Formula & Space group & Functional & Remark & Computed band gap [eV] & expt. \\
\hline
Be$_{3}$EuO$_{4}$ & P-62c, no. 190 & r2SCAN & - & 0.7 & - \\
BaNb2O6 & C2221 & GW (G0W0 from r²SCAN) & - & 4.8 & band gap = 3.84 eV (powder, diffuse reflectance) \\
CuY$_{5}$S$_{4}$ & C2/m, no. 12 & HSE06 & - & 0.0 & - \\
6H-perovskite Ru$_{2}$NdBa$_{3}$O$_{9}$ & P6$_{3}$/mmc, no. 194 & HSE06 & 4f levels left out & 1.5 & - \\
Sn3Bi2As6 & R3m & HSE06 & - & 0.0 & - \\
Sc3Ir3Ge2Si & P-62m & HSE06 & - & 0.0 & - \\
FeMnMg$_{14}$O$_{16}$ & Pmmm, no. 47 & r²SCAN+U & - & 3.1 & - \\
BiK$_{2}$Cs & Fm-3m, no. 225 & r²SCAN+rVV10 & - & 1.1 & - \\